- ZrAl$_{3}$ (zirconium trialuminide) [I4/mmm], (1 1 2) face, outer planes as cut: Al2/Zr/Al/Al2 at depths of 0.0/0.6/0.7/1.3 Å, axes: 4.0 × 4.0 × 17.3 Å: RPBE//rev-vdW-DF2 (remark: not checked against measurements) surface energy (at mid-range chemical potentials) 1.22 J/m2
- RhSi [Pnma], (101) surface, outer planes as cut: Si/Si/Si/Rh2 at depths of 0.0/1.1/1.6/1.8 Å, axes: 5.6 × 3.1 × 6.4 Å: rev-vdW-DF2 (remark: not checked against measurements) surface energy (at mid-range chemical potentials) 2.32 J/m2, surface energy (Si-poor limit) 2.63 J/m2, surface energy (Si-rich limit) 2.02 J/m2
- isolated slab with 6 metal-atom layers built from bulk antipolar Pbca ZrO$_{2}$ in the (100) orientation, indexed with a = 10.1 Å, b = 5.3 Å, c = 5.1 Å, coverage of 4 H$_{2}$O per 27 Å² on each surface: one-shot HSE06 on r²SCAN+rVV10 orbitals and geometries (remark: the same calculation in r2SCAN+rVV10 missed its lab check) surface energy (mean of both faces, relative to the crystal and free H2O at 0 K) -0.63 J/m2, binding energy per adsorbed H$_{2}$O relative to the pristine film (negative for favorable binding) -0.996 eV
- isolated slab with 3 metal-atom layers built from bulk Fm-3m HfO$_{2}$ in the (111) orientation, bare slab, symmetry preserved: LDA on r²SCAN+rVV10 geometries (remark: not checked against measurements; keeps its phase only while its symmetry is held) surface energy (mean of both faces) 1.31 J/m2, ΔE$_{tot}$ w.r.t. the bulk P21/c phase 763.6 meV per cation, magnitude of the vacuum-level step across the film 0.00 eV
- unsupported (111) nanosheet comprising 8 cationic layers of orthorhombic Pca21-Hf$_{0.5}$Zr$_{0.5}$O$_{2}$, spontaneous polarization along c, Hf/Zr/Hf/Zr plane sequence, 1 OH⁻/45 Å² added to the + face, 1 H⁺/45 Å² to the − face: r²SCAN+rVV10 (remark: not checked against measurements) surface energy (mean of both faces, relative to the crystal and free H2O at 0 K) 1.23 J/m2, energy measured from the monoclinic (P21/c) bulk and a reservoir of free H$_{2}$O at 0 K 256.0 meV per cation, E$_{rel}$ of the parent crystal (reference: bulk monoclinic P21/c) 38.7 meV per cation, H$_{2}$O uptake energy of the bare film, normalised to the number of charge pairs placed on its faces (negative if favourable) -2.999 eV
- Mo [Im-3m], (750) surface, unreconstructed, vicinal to (110): DFT-PBEsol (remark: not checked against measurements) surface energy 3.35 J/m2; vs measured: Mo (Im-3m): mean surface energy 3 J/m²
- VAl$_{3}$ (vanadium trialuminide) [I4/mmm], (1 0 1) face, outer planes as cut: V/Al/Al/Al at depths of 0.0/0.9/1.7/2.6 Å, axes: 3.8 × 3.8 × 8.3 Å: optB88-vdW//rev-vdW-DF2 (remark: not checked against measurements) surface energy (at mid-range chemical potentials) 2.81 J/m2
- TiSi (titanium monosilicide) [Pnma], (1 1 1) face, outer planes as cut: Ti/Si/Ti/Si at depths of 0.0/0.3/0.4/1.0 Å, axes: 6.5 × 3.6 × 5.0 Å: rev-vdW-DF2 (remark: not checked against measurements) surface energy 2.52 J/m2
- RuAl [Pm-3m], (3 -1 1) surface, unreconstructed, vicinal to Al-ended (100), third lowest-energy edge termination in PBEsol at midway chemical potentials, whose least coordinated atom is Al with 7 neighbours, with 1 fewer Al atom per period than the crystal and its terraces would have: LDA on rescaled PBEsol geometries (remark: not checked against measurements) surface energy (chemical potentials midway between the pure elements' limits) 2.63 J/m2
- free-standing wurtzite (P6_3mc) ZnO(10$\bar{1}$0) slab with 6 cation layers, equilibrium in-plane lattice, per-area values based on the as-cut area, adsorbate-free: LDA on r²SCAN+rVV10 geometries (remark: not checked against measurements) surface energy (mean of both faces) 1.15 J/m2, ΔE vs. bulk WZ (P63mc) 200.3 meV per cation, magnitude of the vacuum-level step across the film 0.00 eV
- TaSi2 [P6422], (10-10) surface, outer planes as cut: Ta/Si2/Si/Ta2 at depths of 0.0/0.7/1.3/2.1 Å: r²SCAN+rVV10//rev-vdW-DF2 (remark: not checked against measurements) surface energy (at mid-range chemical potentials) 2.99 J/m2
- self-standing CeO$_{2}$(110) film of 8 cationic layers derived from the bulk Fm-3m fluorite structure, each face with 2 extra O in peroxide form per 42 Å² surface cell: r²SCAN+rVV10 (remark: not checked against measurements) surface energy (mean of both faces, relative to the crystal and free O2 at 0 K) 1.60 J/m2, energy relative to the bulk cubic (fluorite, Fm-3m) phase and free O2 at 0 K 521.4 meV per cation, adsorption energy per O atom as peroxide, relative to the bare film and O$_{2}$ (negative if favorable) 0.221 eV, magnitude of the vacuum-level step across the film 0.00 eV, ΔIP vs. bare film (bulk VBM reference, mean of both surfaces) 1.28 eV
- CoSi$_{2}$ (cobalt disilicide) [Fm$\bar{3}$m], (2 1 1) face: rev-vdW-DF2 (remark: not checked against measurements) surface energy 2.06 J/m2
- free-standing rutile (P42/mnm) TiO$_{2}$(101) slab with 6 cation layers, double-sided adsorption, 5 HF per side per (2×1) cell of 50 Å²: LDA on r²SCAN+rVV10 geometries (remark: not checked against measurements) surface energy (mean of both faces, relative to the crystal and free HF at 0 K) -1.39 J/m2, binding energy per adsorbed HF relative to the pristine film (negative for favorable binding) -1.715 eV
- freestanding (110)-oriented film of rocksalt AlN (Fm-3m, 9 cation layers thick), adsorbate-free: HSE06 on r²SCAN+rVV10 geometries (remark: not checked against measurements) surface energy (mean of both faces) 3.52 J/m2, ΔE vs. bulk WZ (P63mc) 874.7 meV per cation, energy of the crystal that it was cut from relative to the bulk wurtzite (P63mc) phase 313.3 meV per cation, magnitude of the vacuum-level step across the film 0.02 eV
- Ni$_{2}$Si (dinickel silicide) [Pnma], (1 0 2) face, outer planes as cut: Ni2/Ni/Ni/Si at depths of 0.0/0.5/0.9/1.1 Å, axes: 5.0 × 3.7 × 7.0 Å: rev-vdW-DF2 (remark: not checked against measurements) surface energy 2.20 J/m2
- a free-standing (101) film of 7 cation layers cut from rutile (P42/mnm) SnO2, bare: one-shot HSE06 on r²SCAN+rVV10 orbitals and geometries (remark: not checked against measurements) surface energy (mean of both faces) 1.64 J/m2, energy with the rutile-structured bulk (P42/mnm) taken as zero 397.6 meV per cation
- NiSi (nickel monosilicide) [Pnma], (1 1 0) face, outer planes as cut: Si/Ni2/Si/Si at depths of 0.0/0.5/1.0/1.4 Å, axes: 5.2 × 3.4 × 5.6 Å: optB88-vdW//rev-vdW-DF2 (remark: not checked against measurements) surface energy 1.96 J/m2
- TiN [Fm-3m], (335) surface, unreconstructed, vicinal to N-ended (111), lowest-energy edge termination in PBEsol at midway chemical potentials, whose least coordinated atom is N with 3 neighbours, with 0.33 fewer N atoms per period than the crystal and its terraces would have: DFT-PBEsol (remark: not checked against measurements) surface energy (chemical potentials midway between the pure elements' limits) 3.23 J/m2
- Rh$_{2}$Si [Pnma], (0 1 0) face, axes: 5.5 × 3.9 × 7.4 Å: optB88-vdW//rev-vdW-DF2 (remark: not checked against measurements) surface energy 2.12 J/m2
- NiAl (nickel monoaluminide) [Pm$\bar{3}$m], (5 5 $\bar{1}$) face, unreconstructed, vicinal to (110), most stable step-edge termination (PBEsol, mid-range chemical potentials), lowest-coordinated atom 7-fold Al, excess of 0.5 Al atoms per period relative to bulk plus terraces: LDA on rescaled PBEsol geometries (remark: not checked against measurements) surface energy (chemical potentials midway between the pure elements' limits) 1.99 J/m2
- isolated slab of 3 cation layers cut parallel to the (100) plane of β-Ga$_{2}$O$_{3}$ (space group C2/m), orientation given in the axes of a 12.2 × 3.0 × 5.8 Å cell, both faces clean: PBEsol on r²SCAN+rVV10 geometries (remark: not checked against measurements) surface energy (mean of both faces) 0.82 J/m2, energy relative to the bulk β (C2/m) phase 300.1 meV per cation, magnitude of the vacuum-level step across the film 1.86 eV
- a free-standing (001) film of 6 cation layers cut from θ (C2/m) Al2O3, indexed on a 11.8 × 2.9 × 5.6 Å cell, 2×1 cell, with 3 HF taken up on each face per 34 Å² cell: r²SCAN on r²SCAN+rVV10 geometries (remark: not checked against measurements) surface energy (mean of both faces, relative to the crystal and free HF at 0 K) -1.10 J/m2, relative energy (bulk R$\bar{3}$c corundum plus free HF at 0 K taken as zero) -141.1 meV per cation, energy of the crystal that it was cut from relative to the bulk α (corundum, R-3c) phase 54.6 meV per cation, binding energy per adsorbed HF relative to the pristine film (negative for favorable binding) -2.564 eV
- WAl$_{5}$ [P6$_{3}$22], (10$\bar{1}$2) face, outer planes as cut: Al2/AlW/Al2/AlW at depths of 0.0/0.5/1.0/1.5 Å: RPBE//rev-vdW-DF2 (remark: not checked against measurements) surface energy (at mid-range chemical potentials) 1.88 J/m2